At the PBEsol level, rock-salt rubidium hydride in Fm-3m shows an atomic volume of 26.0 Å3/atom. Experiment gives it a volume of 27.50 Å³/atom (diffraction).
At the MACE-MPA-0 (machine-learned potential) level, Y2LuScO6 in R3 shows an atomic volume of 13.7 Å3/atom.
At the PBEsol level, TiNbO4 in I-4m2 shows an atomic volume of 12.1 Å3/atom.
According to r2SCAN, HgZnS2 in R3m has an atomic volume of 22.6 Å3/atom.
At the PBEsol level, niobium (Nb) shows an atomic volume of 17.5 Å3/atom. In experiments on Nb (Im-3m), the volume is 18.56 Å³/atom (diffraction).
At the PBEsol level, FeAsS in P21/c shows an atomic volume of 13.9 Å3/atom. Experimentally, it has a volume of 14.62 Å³/atom (diffraction).
According to CHGNet 0.3.0+D3(BJ) (machine-learned potential), ordered GaTe₀.₅Se₀.₅ in R3m has an atomic volume of 26.4 Å3/atom.
At the PBE+D3 level, antimony trisulfide (Sb₂S₃) in R-3m shows an atomic volume of 24.5 Å3/atom. In the lab, Sb2S3 (Pnma) shows a volume of 24.25 Å³/atom (diffraction).
According to EAM (force field), CoFe in Cmmm has an atomic volume of 11.4 Å3/atom. As measured, CoFe (Pm-3m) has a volume of 11.66 Å³/atom (diffraction).
At the PET-OMat-S (machine-learned potential) level, NiIn₄ in Ccce shows an atomic volume of 23.3 Å3/atom.
At the PET-OMat-S (machine-learned potential) level, ordered PtPd₃Si₀.₅Ge₃.₅ in Cm shows an atomic volume of 16.5 Å3/atom.
According to r2SCAN, ordered Sn₀.₅GeSi₁.₅N₄ in Pm has an atomic volume of 12.0 Å3/atom.
At the PBE+D3(BJ) level, MoSeTe in P63mc shows an atomic volume of 21.7 Å3/atom.
At the PBEsol level, LaY₅Ta₂O₁₄ in C2/m shows an atomic volume of 13.1 Å3/atom.
According to PBEsol, ordered Hg₀.₂Zn₀.₈S₀.₆Te₀.₄ in R3m (remark: doubtful: the k-mesh, or the interpolation on it, may be too coarse) has an atomic volume of 23.9 Å3/atom.
At the Stillinger-Weber (force field) level, ordered HgSe₀.₅S₀.₅ in P-4m2 shows an atomic volume of 26.6 Å3/atom.
According to PET-OMAD-S (machine-learned potential), Cs8Mg4Sb3AsI4 in P1 has an atomic volume of 44.6 Å3/atom.
According to PET-OMAD-S (machine-learned potential), ordered Ge₀.₇₅Si₀.₂₅ in R-3m has an atomic volume of 22.0 Å3/atom.
According to PET-MAD-S 1.6+D3(BJ) (machine-learned potential), delafossite copper indium oxide has an atomic volume of 13.5 Å3/atom. Measurements on it find a volume of 13.60 Å³/atom (diffraction).
According to PBE+D3(BJ), TiBrCl3 in P1 has an atomic volume of 25.9 Å3/atom.
At the PET-OMat-S (machine-learned potential) level, Fe₃Ge₂ in P-6m2 shows an atomic volume of 13.7 Å3/atom.
According to PET-OMat-S (machine-learned potential), SnCdSeTe in R3m has an atomic volume of 28.5 Å3/atom.
At the MACE-MPA-0 (machine-learned potential) level, tetragonal sodium thiophosphate shows an atomic volume of 22.1 Å3/atom. When it is measured, the volume is 21.44 Å³/atom (300 K, diffraction).
At the GFN1-xTB (tight binding) level, B₄P₂AsSb in Pmm2 shows an atomic volume of 13.3 Å3/atom.